Simulation summary

With r²SCAN, we obtain for orthorhombic YPdAs in Pnma, orthorhombic a cell volume per atom of 19.2 Å³/atom.

Calculations on monoclinic NbMo2Se6 in Cm, monoclinic with GFN1-xTB (tight binding) yield a cell volume per atom of 18.7 Å³/atom.

Calculations on tetragonal Hf2IrSi2 in P4/mbm, tetragonal with GGA-PBEsol yield a cell volume per atom of 15.9 Å³/atom.

With SevenNet-0 (machine-learned potential), we obtain for monoclinic copper(II) hexafluorozirconate in C2/m, monoclinic a cell volume per atom of 16.8 Å³/atom.

Calculations on monoclinic CaMg5AlIn in C2/c, monoclinic with r²SCAN yield a cell volume per atom of 23.5 Å³/atom.

With SevenNet-l3i5 (machine-learned potential), we obtain for cubic copper(I) tetracyanoborate in P-43m, cubic a cell volume per atom of 16.0 Å³/atom.

Calculations on monoclinic In2B2Sb3As in Cm, monoclinic with rev-vdW-DF2 yield a cell volume per atom of 24.6 Å³/atom.

With HSEsol, we obtain for AlB2-type YB2 in P6/mmm a cell volume per atom of 11.8 Å³/atom. Experiment gives it a volume of 12.12 Å³/atom (diffraction).